DFT results

AlCaGa2 (Pnma, #62), (0 0 1)-oriented surface, 5.6 Å slab by HISS → calculated energy gap 0.00 eV
Ru (R-3m, #166), (0001)-oriented surface, 17.1 Å slab by HISS → calculated energy gap 0.00 eV; vs expt.: bulk Ru (P63/mmc): band gap = 0 eV (a metal, no gap)
Ba2CuO3 (Immm), Ce substituting for Ba, 1 in 10 by PET-OMat-S (machine-learned potential) → energy of substitution -2.61 eV
ordered PbSe0.6Te0.4 (Immm, #71), (0 1 0)-oriented surface, 9.4 Å slab by HSE06 → E_vac − E_VBM 4.70 eV